First-principles data

formula & space group & system & theory & remark & result & lab value \\
\hline
GeSiO4 & P2221 & neutral O vacancy (next to 1 Ge and 1 Si), 24-atom cell, from the pure elements & SCAN & doubtful: it includes the strain energy of another functional's geometry & ΔE$_{f}$ 4.16 eV & - \\
Hf$_{2}$ZrTiTe$_{8}$ & C2/m & nanosheet, 2L & HSE06+D3(BJ) & - & work function Φ 4.85 eV & - \\
TaPd$_{6}$Bi & P4/mmm & Cd at the Pd position (next to 8 Pd and 4 Ta), 1-in-24 replacement & r²SCAN+SOC & - & electronic DOS in a window of about ±0.4 eV centered on the Fermi energy 0.559 states/eV per atom & - \\
MnB$_{2}$ & P6/mmm & Ga at the Mn position, 1-in-8 replacement & PBEsol+DMFT & not the ground state & maximum long-time d-shell magnetic moment in the paramagnetic phase 1.786 μ_B; instantaneous d-shell moment (maximum over sites) 2.458 μ_B & - \\
BaGe$_{3}$Te$_{2}$Se$_{2}$ & Pm & - & PET-OMat-S (machine-learned potential) & - & atomic volume 30.1 A^3/atom & - \\
AgAl$_{5}$ & P4/mmm & neutral interstitial H, 24-atom cell, Al-rich growth conditions & DFT-PBEsol & - & ΔE$_{f}$ 0.55 eV & - \\
NaLiH6Si4O12 & Cc & - & DFT-r2SCAN & - & ω$_{max}$(Γ) of the simulation cell 3656 cm^-1; formation energy referenced to the Fdd2 phases of NaH$_{3}$Si$_{2}$O$_{6}$ and LiH$_{3}$Si$_{2}$O$_{6}$ 0.157 meV atom⁻¹ & - \\
Sc$_{2}$Fe$_{2}$CSn$_{2}$ & C2/m & - & DFT-PBEsol & - & electronic DOS in a window of about ±0.2 eV centered on the Fermi energy 0.697 states/eV per atom; near-E$_{F}$ spin polarization 2.40 %; G$_{H}$ 44.70 GPa; Hill-averaged Young's modulus 117.7 GPa; maximum site-projected spin moment 0.874 μ_B; ν (Hill average) 0.316 & - \\
Sc$_{4}$IrCoNi$_{2}$ (11$\bar{2}$0) & R$\bar{3}$m & slab thickness = 6.6 Å & GAM & doubtful: it includes the strain energy of another functional's geometry & γ$_{surf}$ 1.69 J m⁻² & - \\
GdZnAsO (100) & P4/nmm & slab thickness = 7.9 Å & PET-OMat-S (machine-learned potential) & - & γ$_{surf}$ 0.77 J m⁻² & - \\
CaLaAuCu & F$\bar{4}$3m & Eu at the Ca position, 1-in-8 replacement & PET-OMat-S (machine-learned potential) & - & substitutional energy 0.05 eV & - \\
TiSn$_{2}$TaS$_{8}$ & P2/m & nanosheet, 1L nanosheet & optPBE-vdW & doubtful: the cells may differ in a second way, such as a distortion that only some of them made, so their differences needn't come from the stated change & electronic DOS in a window of about ±0.2 eV centered on the Fermi energy 0.215 states/eV per atom & - \\
NbW$_{3}$S$_{3}$Se$_{5}$ & Pm & N at the S position (site 2 of 3), 1-in-6 replacement & r²SCAN+rVV10 & - & cell parameter a 5.681 Å; lattice parameter b 3.282 Å; lattice parameter c 12.81 Å; ⟨d⟩ from the doped site to its 3 NNs 2.005 Å; ΔV/V (per-atom volumes) -0.848 % & - \\
Cd2Mg3HgZn2S8 & C2 & - & DFT-r2SCAN & - & atomic volume 22.8 A^3/atom & - \\
Ta$_{2}$MoGa & P4/mmm & Al at the Ga position, 1-in-8 replacement & DFT-HSE06 & - & electronic DOS in a window of about ±0.4 eV centered on the Fermi energy 0.416 states/eV per atom & - \\
Au$_{3}$In$_{3}$Sn & R$\bar{3}$ & - & DFT-PBEsol & - & atomic volume 23.5 A^3/atom & - \\
Au$_{2}$AgIn$_{2}$Sn & P$\bar{4}$m2 & neutral In-on-Ag antisite defect, 24-atom simulation cell & r²SCAN+SOC & doubtful & electronic DOS in a window of about ±0.4 eV centered on the Fermi energy 0.318 states/eV per atom & - \\
hexagonal YH$_{3}$O$_{3}$ (0001) & P6$_{3}$/m & slab thickness = 8.7 Å & DFT-PBEsol & - & EA 1.50 eV & - \\
TiGeO$_{4}$ (100) & I$\bar{4}$m2 & slab thickness = 3.7 Å & DFT-HSE06 & - & ionization potential (IP) 9.26 eV & - \\
CaYLuO4 & Cmc21 & - & MACE-MPA-0 (machine-learned potential) & - & formation energy per atom -3.52 eV per atom & - \\
Y$_{5}$ScN$_{6}$ (010) & C2/m & slab thickness = 15.3 Å & DFT-r2SCAN & - & average nearest-neighbor distance ⟨d$_{NN}$⟩ 2.304 Å; geometric slab thickness excluding atomic radii 13.48 Å; min. internuclear distance 2.115 Å & - \\
Mg$_{2}$Nb$_{2}$O$_{7}$ & P$\bar{1}$ & neutral native Nb interstitial, 44-atom simulation cell & DFT-HSE06 & - & maximum displacement of a host atom from its unrelaxed position 0.469 Å & - \\
La$_{5}$As$_{4}$Bi (11$\bar{2}$0) & R$\bar{3}$m & slab thickness = 4.4 Å & DFT-r2SCAN & - & ionization potential (IP) 3.79 eV & - \\
L12 PtNi3 & Pm-3m & (111) surface, 6.2 Å film & PET-OMat-S (machine-learned potential) & - & γ$_{surf}$ 1.85 J m⁻² & - \\
Zr$_{3}$TiSeTe$_{7}$ & P3m1 & - & GAM & - & electronic DOS in a window of about ±0.4 eV centered on the Fermi energy 0.476 states/eV per atom & - \\
HInO$_{2}$ & P2$_{1}$3 & Tl at the In position, 1-in-8 replacement & DFT-PBEsol & - & substitutional energy 2.37 eV & - \\
ordered PbS$_{0.5}$Se$_{0.5}$ (101) & P4/nmm & slab thickness = 12.3 Å & DFT-HSE06 & - & calculated lowest direct bandgap 1.317 eV & bulk PbS0.5Se0.5 (alloy, Fm-3m): band gap = 0.33 eV (300 K) \\
Li$_{2}$MnSnSe$_{4}$ & I$\bar{4}$ & Cr at the Mn position, 1-in-4 replacement & DFT-r2SCAN & - & total magnetic moment per cell 1 μ_B; maximum site-projected spin moment 4.425 μ_B & - \\
Sr$_{7}$Pd$_{2}$Ag$_{2}$ & Imm2 & neutral Ag-on-Sr antisite defect (next to 3 Ag), 33-atom host supercell, chemical potentials taken from the elemental phases & WC & doubtful: it includes the strain energy of another functional's geometry & ΔE$_{f}$ 1.07 eV & - \\
half-Heusler TiNiSi & - & - & DFT-PBEsol & doubtful & static ε$_{r}$ 27.6 & - \\
TiTaNbIr (110) & F$\bar{4}$3m & slab thickness = 11.2 Å & r²SCAN+SOC & doubtful: it includes the strain energy of another functional's geometry & γ$_{surf}$ 2.54 J m⁻² & - \\
WAl$_{5}$ & P6$_{3}$22 & Au at the Al position (site 1 of 3), 1-in-30 replacement & DFT-r2SCAN & - & cell parameter a 4.899 Å; lattice parameter c 8.783 Å; ⟨d⟩ from the doped site to its 12 NNs 2.802 Å; ΔV/V (per-atom volumes) 0.686 % & - \\